Simulation summary

[DFT (PBEsol)] CrTaO4 (Cmmm, no. 65): density of states within about 0.4 eV of the Fermi level = 0.137 states/eV per atom, spin polarisation near the Fermi level = 83.00 %, largest spin moment on one atom = 2.742 μB
[r2SCAN meta-GGA] Hf3Ta3BC5 (P1, no. 1): density of states within about 0.4 eV of the Fermi level = 0.244 states/eV per atom
[GFN1-xTB (tight binding)] NbSi3C4 (R3m, no. 160) (remark: doubtful: the average over energy may be far from the value at the Fermi level itself, and can even change the other way): density of states within about 0.4 eV of the Fermi level = 0.456 states/eV per atom
[DFT (PBEsol)] ScBS3 (I-4m2), Si substituting for B, 1 in 5 (remark: doubtful): density of states within about 0.4 eV of the Fermi level = 0.080 states/eV per atom
[r2SCAN+SOC] Mg3Sc (Pm-3m), Pb substituting for Mg, 1 in 24: density of states within about 0.4 eV of the Fermi level = 0.747 states/eV per atom
[DFT (PBEsol)] Ca2Ir3O8 (R-3m, no. 166) (remark: doubtful: the average over energy may be far from the value at the Fermi level itself, and can even change the other way): density of states within about 0.4 eV of the Fermi level = 0.492 states/eV per atom
[r2SCAN+rVV10] MnVC2 (P-6m2, no. 187): density of states within about 0.4 eV of the Fermi level = 0.380 states/eV per atom
[PW91] ordered Hf0.25Ti0.75Si2 (C222, no. 21), Ge-for-Si substitution (site 1 of 3), 1 in 16: density of states within about 0.4 eV of the Fermi level = 0.344 states/eV per atom
[DFT (PBE)] quaternary Heusler MnCoNiSn, neutral Ni-on-Mn antisite, 32-atom cell: density of states within about 0.4 eV of the Fermi level = 0.737 states/eV per atom, spin polarisation near the Fermi level = -34.04 %, net spin moment of the cell = 37.27 μB, largest spin moment on one atom = 3.434 μB
[DFT (PBEsol)] CoPdNi (P3m1, no. 156): density of states within about 0.4 eV of the Fermi level = 1.203 states/eV per atom, spin polarisation near the Fermi level = -65.31 %, largest spin moment on one atom = 1.805 μB
[PBE+D3(BJ)] NbReS3Te (P3m1, no. 156), Bi-for-Te substitution, 1 in 4 (remark: doubtful: the average over energy may be far from the value at the Fermi level itself, and can even change the other way): density of states within about 0.4 eV of the Fermi level = 0.558 states/eV per atom
[LAK] C49 TiSi2, neutral B interstitial, 30-atom cell: density of states within about 0.4 eV of the Fermi level = 0.281 states/eV per atom
[DFT (PBEsol)] SrFeCO2 (P4/mmm, no. 123): density of states within about 0.4 eV of the Fermi level = 0.415 states/eV per atom, spin polarisation near the Fermi level = -19.94 %, largest spin moment on one atom = 1.877 μB
[DFT (PBEsol)] ZrRe2 (P63/mmc): density of states within about 0.4 eV of the Fermi level = 0.938 states/eV per atom
[LAK] SnGeBi2Sb2Te8 (C2/m, no. 12): density of states within about 0.4 eV of the Fermi level = 0.385 states/eV per atom
[r2SCAN meta-GGA] Z-phase NbCrN: density of states within about 0.4 eV of the Fermi level = 0.363 states/eV per atom
[DFT (PBEsol)] FeGa2S4, Cu-for-Fe substitution in a sheet, 1 in 4: density of states within about 0.4 eV of the Fermi level = 0.502 states/eV per atom, spin polarisation near the Fermi level = -38.51 %, net spin moment of the cell = 10.34 μB, largest spin moment on one atom = 2.933 μB
[MS2] Ti2Ni2SiGe (Pmn21): density of states within about 0.4 eV of the Fermi level = 0.506 states/eV per atom
[WC] Ta3MoO6 (R3, no. 146): density of states within about 0.4 eV of the Fermi level = 0.543 states/eV per atom
[DFT (PBE)] PdAu (R-3m), under +1% of biaxial strain in the (0001) plane ({111} on the underlying cubic axes) (remark: doubtful): density of states within about 0.4 eV of the Fermi level = 0.678 states/eV per atom
[DFT-LDA] WC-type TaC: density of states within about 0.4 eV of the Fermi level = 0.718 states/eV per atom, highest zone-centre vibration of the computed cell = 552.3 cm⁻¹
[DFT (PBEsol)] C15 ZrV2 (Fd-3m, no. 227), W-for-Zr substitution, 1 in 8 (remark: doubtful): density of states within about 0.4 eV of the Fermi level = 1.522 states/eV per atom
[r2SCAN meta-GGA] Co2Al (P-3m1), neutral Al vacancy, 36-atom cell: density of states within about 0.4 eV of the Fermi level = 0.592 states/eV per atom, spin polarisation near the Fermi level = -41.02 %, net spin moment of the cell = 32.42 μB, largest spin moment on one atom = 2.175 μB
[WC] ordered Ta0.2Nb0.8N (Amm2, no. 38): density of states within about 0.4 eV of the Fermi level = 0.146 states/eV per atom
[r2SCAN meta-GGA] Pt10AuAlP2 (Pmmm, no. 47) (remark: doubtful): density of states within about 0.4 eV of the Fermi level = 0.435 states/eV per atom
[DFT (PBE)] La2Co3 (Cmce, no. 64): density of states within about 0.4 eV of the Fermi level = 1.077 states/eV per atom, spin polarisation near the Fermi level = -32.04 %, largest spin moment on one atom = 0.775 μB; vs measured: ordered moment = 0.35 μB (powder, for Co, neutron diffraction)
[DFT (PBEsol)] TiWC2 (R-3m, no. 166): density of states within about 0.4 eV of the Fermi level = 0.328 states/eV per atom
[r2SCAN meta-GGA] WVS4 (P-6m2, no. 187), P-for-S substitution (next to 3 V), 25% P: density of states within about 0.4 eV of the Fermi level = 0.335 states/eV per atom, spin polarisation near the Fermi level = 14.81 %, net spin moment of the cell = 1.327 μB, largest spin moment on one atom = 1.133 μB
[r2SCAN meta-GGA] Zr2InC MAX phase, Zn-for-In substitution, 25% Zn: density of states within about 0.4 eV of the Fermi level = 0.411 states/eV per atom
[r2SCAN meta-GGA] Mg4PbP2As2 (P4/mmm, no. 123), neutral Mg-on-Pb antisite, 36-atom cell (remark: doubtful): density of states within about 0.4 eV of the Fermi level = 0.475 states/eV per atom
[DFT (PBEsol)] Fe2CoNi (Pmm2, no. 25), Pt-for-Ni substitution (next to 3 Co, 8 Fe and 1 Ni), 1 in 6: density of states within about 0.4 eV of the Fermi level = 1.093 states/eV per atom, spin polarisation near the Fermi level = -32.05 %, net spin moment of the cell = 43.07 μB, largest spin moment on one atom = 2.560 μB
[PBE+SOC] SnGeSi (Pmm2, no. 25): density of states within about 0.4 eV of the Fermi level = 0.101 states/eV per atom